Calculations on Ag2ZnSiSTe3 (space group Cm) with PET-OMAD-S (machine-learned potential) yield a bulk modulus of 50 GPa. Calculations on Ga2B2NAs3 (space group Cm) with GGA-PBEsol yield a lowest optical phonon at the zone centre (negative if imaginary) of -553.7 cm⁻¹. Calculations on MgAu2ZnIn (space group P3m1) with optB88-vdW (remark: doubtful: it includes the strain energy of another functional's geometry) yield a formation energy of -0.34 eV per atom. Calculations on MgCd3Hg2Te6 (space group P3m1) with MACE-MPA-0 (machine-learned potential) yield an elastic constant C44 of 10.34 GPa, a Poisson's ratio (Hill average) of 0.336, a longitudinal speed of sound in a polycrystal of 2.926 km/s, a transverse speed of sound in a polycrystal of 1.454 km/s and an elastic Debye temperature of 146.3 K. With GGA-PBEsol, we obtain for Ag2InGaS4 (space group I-4) a volume of 22.4 Å³ per atom. Calculations on gamma-indium monoselenide with PET-OMAD-S+D3(BJ) (machine-learned potential) (remark: without LO-TO splitting) yield a highest zone-center phonon frequency of 227 cm⁻¹. Experiment gives it a highest zone-centre phonon of 227 cm⁻¹ (gamma (layered), Raman). Calculations on ordered Ge0.25Si0.75 (space group C2/m) with HISS yield a computed smallest direct gap of 1.692 eV. With r²SCAN+D3(BJ), we obtain for SrAl2O4 (space group P21) a formation energy of -3.35 eV per atom. As measured, it has a formation enthalpy of -3.463 eV/atom (298 K).